First-principles data

DFT (r2SCAN) gives CaSr2Sb2 (Cmc2_1) an average volume per atom of 38 A^3/atom.
SCAN+rVV10 predicts that AuInI4 (I-4) has an average volume per atom of 39 A^3/atom.
DFT (r2SCAN) gives wurtzite BeTe (P6_3mc) an average volume per atom of 23 A^3/atom.
PET-OMAD-S (machine-learned potential) gives ZrRh2Pd (P4/mmm) an average volume per atom of 15 A^3/atom.
AM05 gives Si3Ge7 (R3m) an average volume per atom of 22 A^3/atom.
revPBE0 gives AlInCuLiTe2S2 (P1) an average volume per atom of 25 A^3/atom.
Stillinger-Weber (force field) gives ZnCd5Te6 (P3m1) an average volume per atom of 33 A^3/atom.
DFT (r2SCAN) predicts that Zr2Se (P6_3/mmc) (+1% (11-20) biaxial strain) has an average volume per atom of 22 A^3/atom. Experiment gives unstrained Zr2Se (Pnnm) a volume of 19.98 Å³/atom (diffraction).
DFT (PBEsol) gives SnGeSeTe (R3m) (+1.5% biaxial strain in the (0001) plane) an average volume per atom of 27 A^3/atom.
DFT (PBEsol) gives AuPd2Mg (C2/m) an average volume per atom of 16 A^3/atom.
HSE03 gives Ag2TiZrSi4 (P4mm) an average volume per atom of 16 A^3/atom.
DFT (r2SCAN) predicts that Ag2Rb2SeTe (P-6m2) has an average volume per atom of 32 A^3/atom.